C18H14N8 (P-1): theory against experiment

### Volume
| source | value | notes |
|---|---|---|
| r2SCAN+rVV10 | 9.67 Å³/atom | calculated |
| lab | 10.39 Å³/atom | 294 K, diffraction |